When Bi1 Pb1 Pd3 in P-6m2, #187 is calculated with r²SCAN+rVV10, from the optical spectrum, the plasma energy of the free electrons is 5.07 eV.

When Ge1 O2 in Ama2, #40 is calculated with r²SCAN+rVV10, the net magnetic moment is 0.00 μB per atom.

When B3 Cs1 O5 in P41, #76 is calculated with DFT-r2SCAN, the density is 2.95 g/cm³, the energy above competing phases is 26 meV/atom and the cohesive energy is 6.28 eV/atom. When B3 Cs1 O5 (P212121) is measured, the density is 3.357 g/cm³ (single crystal).

We ran r²SCAN+rVV10 on Pb1 Sn1 Sr4 in P21/m, #11 and found that its calculated band gap is 0.43 eV.

We ran DFT-PBEsol on Ir2 Si2 Sr1 in I4/mmm, #139 and found that its resistivity at 300 K of a square wire 8 nm wide is 25.4 μΩ cm.

We ran DFT-PBE on In2TeSe2 in Cm and found that its mean electron effective mass is 0.13 electron masses.

We ran DFT-r2SCAN on C8 Dy1 La3 in P4/mmm, #123 and found that its density is 5.72 g/cm³, its energy above competing phases is 43 meV/atom and its states at Fermi level is 0.32 per eV per atom.

When LiAu8 in I4/mmm is calculated with DFT-r2SCAN, the net magnetic moment is 0.00 μB per atom.

When CrO(OH) in Cmc21 is calculated with r²SCAN+rVV10, the largest atomic moment is 2.41 μB, the magnetisation is 0.00 T and the lead of parallel spins over the best other order is -8 meV per magnetic atom.

When Sc1 Te2 Tl1 in R-3m, #166 is calculated with DFT-HSE06, the calculated least direct gap is 1.09 eV.

When Nb1 S4 Ta1 in P-6m2, #187 (wavelength: 633, thickness: 10) is calculated with r²SCAN, from the optical spectrum, the plasma energy of the free electrons is 3.32 eV.

We ran DFT-PBEsol on Cl6 Cu1 Ho1 Sn1 in R3, #146 and found that its volume is 26.9 Å³ per atom.

When As1 Ca3 Cl3 in Pm-3m, #221 is calculated with a calculation of masses (PBEsol's bands fitted to HSE06's, without spin-orbit coupling), the assured density-of-states mass of the electrons in HSE06 is 1.27 mₑ.

When Li2CaSiTe4 in I-42m is calculated with DFT-r2SCAN, the formation energy is -0.93 eV per atom.

We ran DFT-HSE06 on I-Cu2WSe4 and found that its calculated least direct gap is 2.17 eV.

We ran r²SCAN+rVV10 on O3 Pb1 Ti1 in Cmcm, #63 and found that its volume is 12.2 Å³ per atom. Experimentally, O3 Pb1 Ti1 (P4mm) has a volume of 12.62 Å³/atom (298 K, diffraction).

We ran PET-OMAD on rutile HfO2 (temperature: 300) and found that its lattice thermal conductivity in its best direction at 300 K by the Boltzmann equation in a learned potential is 25.76 W/(m K), its lattice thermal conductivity in its worst direction at 300 K by the Boltzmann equation in a learned potential is 17.11 W/(m K), its ratio of the best direction's lattice thermal conductivity to the worst's at 300 K by the Boltzmann equation in a learned potential is 1.51, its mean lattice thermal conductivity with one isotope of each element at 300 K by the Boltzmann equation in a learned potential is 20.09 W/(m K), its mean width of the phonons, as a share of their frequency, at 300 K by the Boltzmann equation in a learned potential is 1.7 % and its free path beyond which half of the heat is carried at 300 K by the Boltzmann equation in a learned potential is 31.4 nm.

When Po2 Ru1 in Pnnm, #58 is calculated with DFT-r2SCAN, the density is 11.07 g/cm³, the energy above competing phases is -38 meV/atom and the cohesive energy is 3.60 eV/atom.

We ran DFT-PBEsol on LuPt in Pm-3m and found that its volume is 19.3 Å³ per atom.

When sulvanite Cu3NbTe4 in P-43m is calculated with DFT-r2SCAN, the volume is 26.5 Å³ per atom.

When rocksalt AgCl in Fm-3m, #225 is calculated with PBE0, the calculated least direct gap is 5.14 eV and the density is 5.42 g/cm³. Experiment gives it a smallest direct gap of 5.15 eV (single crystal, direct transition at zone centre) and a density of 5.6 g/cm³ (cerargyrite).

When B3 AlP is calculated with DFT-r2SCAN, the density is 2.34 g/cm³, the energy above competing phases is -587 meV/atom and the cohesive energy is 4.23 eV/atom. When AlP (F-43m) is measured, the density is 2.4 g/cm³ (cubic, 300 K) and the cohesive energy is 4.26 eV per atom.

When Bi2HgTe4 in R-3m is calculated with optB88-vdW, the formation energy is -0.15 eV per atom.

When As1 Ce1 N1 Os1 in P4/nmm, #129 is calculated with DFT-r2SCAN, the formation energy is -0.97 eV per atom.